Within HSE06, LaPdGeP (100) [P4/nmm] (film thickness 12.5 Å) is found to have a D(E) averaged from about 0.2 eV below to about 0.2 eV above E_F of 0.359 states/eV per atom.

Within HSE06+D3, As2OS2 [C2/m] is found to have a CBM effective mass of 0.47 m0.

Within r²SCAN+rVV10, TiRuAgAl (100) [I-4m2] (film thickness 5.6 Å) is found to have an electron work function of 4.5 eV.

A slab cut parallel to the (101) plane of Ti2Ni (roughly 14 Å in thickness, a {310} face of the cubic parent, outermost titanium substituted with scandium) was studied in LDA, where its computed bandgap energy equals 0.0 eV.

AlGaTeSe4 [I-4] was studied in LDA, where its direction-averaged hole mass m_h (harmonic mean) equals 0.837 m0, its modulus of rigidity (Hill average) equals 24.47 GPa, its Hill-averaged Young's modulus equals 57.39 GPa, its highest Gamma-point phonon wavenumber of the calculated cell equals 378.1 cm⁻¹, its Poisson's ratio from the Hill-averaged bulk and shear moduli equals 0.172 and its longitudinal wave speed c_L in a polycrystal equals 3.411 km/s.

Within HSE06, neutral Ca on the Mg site in Ca3Mg2Cu2P4 [P-3m1] (cell size N_atoms = 33) is found to have a computed largest energy gap near the Fermi level of 0.984 eV and a computed HOMO-LUMO energy gap ΔE_HL of 0.984 eV.

Within PBEsol, a Mn substitutional on Fe in rhombohedral bismuth ferrite (1 out of 6) is found to have a M_tot per cell of 0.992 μ_B and a maximum spin magnetic moment on a single atom of 3.637 μ_B.

B4As3P [P-43m] was studied in HSE06, where its median of the energy distribution of optical transitions equals 6.856 eV and its alloy formation enthalpy from the F-43m parent compounds BP and BAs equals 11.70 meV per atom.

A neutral O vacancy (site 2 of 6) in MgZn2O3 [Pm] (24-atom cell) was studied in HSE06, where its computed largest energy gap near the Fermi level equals 2.793 eV and its computed HOMO-LUMO energy gap ΔE_HL equals 2.793 eV. Experimentally, MgZn2O3 (alloy, P63mc) has a band gap of 3.99 eV (film, optical transmission).

Within r2SCAN, MnAlSi [P4/nmm] (remark: doubtful) is found to have an elastic stiffness coefficient c44 of 72.73 GPa, a Poisson's ratio from the Hill-averaged bulk and shear moduli of 0.246, a longitudinal wave speed c_L in a polycrystal of 7.467 km/s, a transverse sound velocity v_t of the polycrystalline aggregate of 4.334 km/s and a Debye temperature Θ_D from the average sound velocity of 595.3 K.

Within OFR2, Pd3S4 [Fd-3m] is found to have a D(E) averaged from about 0.4 eV below to about 0.4 eV above E_F of 0.445 states/eV per atom.

Within r²SCAN+rVV10, neutral Ta on the Ag site (next to 6 Ag, 2 Al and 4 Ti) in Ti2TaAg3Al6 [I4mm] (cell size N_atoms = 48) is found to have a D(E) averaged from about 0.4 eV below to about 0.4 eV above E_F of 0.613 states/eV per atom.

Within r2SCAN, HfRhGe (10-10) [P-62m] (film thickness 22.7 Å) is found to have a γ_surf of 2.4 J m-2.

Within r2SCAN, a neutral Th vacancy in ThPtAl [P31m] (54-atom cell, from the pure elements) (remark: doubtful) is found to have an E_f of 3.5 eV.

A slab cut parallel to the (010) plane of Nb3WMo2 (t_film ≈ 8 Å, surface ∥ parent {100}_tet) was studied in SOGGA, where its electron work function equals 3.9 eV.

ordered Mg0.25Zn0.75LaSn [C2/m] was studied in r2SCAN, where its mean bond length at the Mg site for 12-fold coordination equals 3.209 Å and its mean bond length at the Zn site for 12-fold coordination equals 3.202 Å.